Calculated properties

GGA-PBEsol predicts that Mg<sub>2</sub>La<sub>3</sub>Sn (space group Cmmm) has a lattice constant a of 5.229 Å, a lattice constant b of 15.70 Å, a lattice constant c of 4.313 Å, a density of 5.478 g/cm³, a mean distance to the nearest neighbour of 3.352 Å and a mean distance from Sn to its 12 nearest neighbours of 3.496 Å.
r²SCAN+D3(BJ) predicts that Mo<sub>2</sub>S<sub>2</sub>SeTe (space group P3m1) has a lattice constant a of 3.289 Å, a lattice constant c of 12.87 Å, a density of 6.369 g/cm³, a mean distance to the nearest neighbour of 2.482 Å and a mean distance from Mo to its 6 nearest neighbours of 2.516 Å.
r²SCAN predicts that L12 TaCo3 (space group Pm-3m) has a lattice constant a of 3.602 Å, a density of 12.71 g/cm³, a mean distance to the nearest neighbour of 2.547 Å and a mean distance from Ta to its 12 nearest neighbours of 2.547 Å. Experimentally, TaCo3 (Pm-3m) has a = 3.647 Å (α, fcc) and a density of 12.25 g/cm³ (α, Cu3Au type, X-ray density, metastable phase, X-ray diffraction).
GGA-PBEsol predicts that AlB2-type CrB2 (space group P6/mmm) has a lattice constant a of 2.959 Å, a density of 5.522 g/cm³, a mean distance to the nearest neighbour of 1.888 Å and a mean distance from Cr to its 12 nearest neighbours of 2.247 Å. As measured, it has a = 2.97, c = 3.07 Å (diffraction) and a density of 5.22 g/cm³ (pycnometry).
HSE predicts that wurtzite GaN (space group P63mc) has a lattice constant a of 3.184 Å, a lattice constant c of 5.179 Å, a density of 6.114 g/cm³, a mean distance to the nearest neighbour of 1.945 Å and a mean distance from Ga to its 4 nearest neighbours of 1.947 Å. Experiment gives GaN (P63mc) a = 3.189, c = 5.182 Å (hexagonal, 300 K) and a density of 6.1 g/cm³ (298 K).
r²SCAN gives NbW5 (space group C2/m) a lattice constant a of 10.09 Å, a lattice constant b of 3.185 Å, a lattice constant c of 6.374 Å, a density of 17.30 g/cm³, a mean distance to the nearest neighbour of 2.743 Å and a β of the conventional cell of 108.4 °.
HSE gives KInO2 (space group P63/mmc) a lattice constant a of 3.309 Å, a lattice constant c of 12.27 Å, a density of 5.308 g/cm³, a mean distance to the nearest neighbour of 2.345 Å and a mean distance from In to its 6 nearest neighbours of 2.220 Å.
r²SCAN gives V<sub>2</sub>MnAl (space group P4<sub>2</sub>/mmc) a lattice constant a of 4.635 Å, a lattice constant c of 4.705 Å, a density of 6.041 g/cm³, a mean distance to the nearest neighbour of 2.394 Å and a mean distance from Mn to its 14 nearest neighbours of 2.705 Å.
r²SCAN predicts that L12 Pt<sub>3</sub>Sn has a lattice constant a of 4.030 Å, a density of 17.86 g/cm³, a mean distance to the nearest neighbour of 2.850 Å and a mean distance from Sn to its 12 nearest neighbours of 2.850 Å. Experimentally, it has a = 4.01 Å (L1_2, 298 K).
r²SCAN+D3(BJ) gives a two-dimensional structure of HfBiTe (bilayer, parallel stacking, Te over Te) a lattice constant a of 3.744 Å, a mean distance to the nearest neighbour of 2.905 Å, a height between the outermost atoms of 11.31 Å and a spacing of the two layers' centres of 7.298 Å.
r²SCAN gives Nb3Te (space group Pm-3n) a lattice constant a of 5.269 Å, a density of 9.223 g/cm³, a mean distance to the nearest neighbour of 2.712 Å and a mean distance from Nb to its 14 nearest neighbours of 3.062 Å. Experiment gives it a = 5.261 Å.
r²SCAN predicts that Sr<sub>2</sub>CoGe (space group R3m) has a lattice constant a of 4.148 Å, a lattice constant c of 24.82 Å, a density of 4.132 g/cm³, a mean distance to the nearest neighbour of 2.788 Å and a mean distance from Sr to its 6 nearest neighbours of 3.182 Å.
GGA-PBEsol predicts that PtPdCo<sub>3</sub> (space group Imm2) has a lattice constant a of 2.628 Å, a lattice constant b of 3.527 Å, a lattice constant c of 13.37 Å, a density of 12.82 g/cm³, a mean distance to the nearest neighbour of 2.442 Å and a mean distance from Co to its 11 nearest neighbours of 2.528 Å.
HSE predicts that CaMg<sub>2</sub>S<sub>3</sub> (space group P-3m1) has a lattice constant a of 3.789 Å, a lattice constant c of 9.291 Å, a density of 2.657 g/cm³, a mean distance to the nearest neighbour of 2.651 Å and a mean distance from S to its 6 nearest neighbours of 2.682 Å.
r²SCAN gives hexagonal WC (space group P-6m2) a lattice constant a of 2.917 Å, a lattice constant c of 2.840 Å, a density of 15.54 g/cm³, a mean distance to the nearest neighbour of 2.203 Å and a mean distance from W to its 6 nearest neighbours of 2.203 Å. Experiment gives WC (P-6m2) a = 2.907, c = 2.836 Å (WC type) and a density of 15.7 g/cm³ (pore-free).
GGA-PBEsol predicts that As2 Bi1 In1 (space group R3m, No. 160) has a lattice constant a of 3.983 Å, a lattice constant c of 21.40 Å, a density of 8.026 g/cm³, a mean distance to the nearest neighbour of 2.857 Å and a mean distance from As to its 6 nearest neighbours of 2.912 Å.
GGA-PBEsol predicts that Ni<sub>2</sub>CuAl<sub>3</sub> (space group Cmmm) has a lattice constant a of 4.082 Å, a lattice constant b of 12.27 Å, a lattice constant c of 2.893 Å, a density of 6.003 g/cm³, a mean distance to the nearest neighbour of 2.481 Å and a mean distance from Ni to its 8 nearest neighbours of 2.492 Å.
GGA-PBEsol gives monoclinic Cu2SiS3 (space group Cc) a lattice constant a of 6.283 Å, a lattice constant b of 11.04 Å, a lattice constant c of 6.281 Å, a density of 4.042 g/cm³, a mean distance to the nearest neighbour of 2.179 Å and a β of the conventional cell of 108.6 °. Measurements on Cu2SiS3 (Cc) find a = 5.29, c = 10.156 Å (low-temperature form, 298 K, on the paper's own axes) and a density of 3.63 g/cm³ (low-temperature).
r²SCAN predicts that D022 VNi<sub>3</sub> (space group I4/mmm) has a lattice constant a of 3.491 Å, a lattice constant c of 7.142 Å, a density of 8.662 g/cm³, a mean distance to the nearest neighbour of 2.469 Å and a mean distance from Ni to its 12 nearest neighbours of 2.487 Å. Measurements on it find a = 3.54, c = 7.22 Å (D0_22).
r²SCAN predicts that NbRuIrCu (space group Pmmm) has a lattice constant a of 3.617 Å, a lattice constant b of 3.922 Å, a lattice constant c of 4.003 Å, a density of 13.15 g/cm³, a mean distance to the nearest neighbour of 2.668 Å and a mean distance from Ru to its 12 nearest neighbours of 2.723 Å.
GGA-PBEsol predicts that BaPbBr (space group R-3m) has a lattice constant a of 5.006 Å, a lattice constant c of 30.31 Å, a density of 6.430 g/cm³, a mean distance to the nearest neighbour of 3.169 Å and a mean distance from Ba to its 7 nearest neighbours of 3.377 Å.
GGA-PBEsol gives PuRh<sub>3</sub>B<sub>2</sub> (space group P6/mmm) a lattice constant a of 5.548 Å, a lattice constant c of 2.896 Å, a density of 12.36 g/cm³, a mean distance to the nearest neighbour of 2.282 Å and a mean distance from Rh to its 4 nearest neighbours of 2.159 Å.
GGA-PBEsol gives hexagonal Gd2O3 (space group P-3m1) a lattice constant a of 3.705 Å, a lattice constant c of 5.834 Å, a density of 8.677 g/cm³, a mean distance to the nearest neighbour of 2.299 Å and a mean distance from Gd to its 7 nearest neighbours of 2.393 Å. In the lab, Gd2O3 (phase not stated) shows a density of 7.407 g/cm³ (powder, 288 K, printed as relative density).
HSE06+D3 gives a two-dimensional structure of SiP (bilayer, parallel stacking, P over P) a lattice constant a of 3.497 Å, a mean distance to the nearest neighbour of 2.253 Å, a height between the outermost atoms of 12.70 Å and a spacing of the two layers' centres of 8.340 Å.